compound; symmetry; measured; functional; result
Th3P4-type La3Se4; -; a = 9.048 Å (diffraction); r²SCAN+rVV10; length of lattice vector a 9.057 Å
BaSi2O5; Pnma, No. 62; a = 13.512, b = 7.69, c = 4.634 Å (diffraction, on the paper's own axes); r²SCAN0; "length of lattice vector a 13.507 Å; unit-cell edge length b 7.668 Å; cell length c 4.620 Å"
Ni3S2; R32; a = 5.73, c = 7.13 Å (heazlewoodite); PBEsol; "length of lattice vector a 5.641 Å; cell length c 6.995 Å"
B19 MoPt; -; a = 4.475, b = 2.729, c = 4.914 Å (on the paper's own axes); OFR2; "length of lattice vector a 4.460 Å; unit-cell edge length b 2.723 Å; cell length c 4.925 Å"
B2 YAu; -; a = 3.559 Å (diffraction); revPBE; length of lattice vector a 3.631 Å
BaZnP2O7; P-1, No. 2; -; r²SCAN+D3; "length of lattice vector a 5.296 Å; unit-cell edge length b 7.269 Å; cell length c 7.562 Å; α 102.48 deg; ∠(a, c) 92.27 deg; angle between the a and b axes 94.12 deg"
antifluorite Rb2O; Fm-3m, No. 225; a = 6.74 Å (fluorite, X-ray diffraction); HSEsol; length of lattice vector a 6.648 Å
CeCoIn5; P4/mmm, No. 123; a = 4.62, c = 7.56 Å (powder X-ray diffraction); optB86b-vdW; "length of lattice vector a 4.594 Å; cell length c 7.492 Å"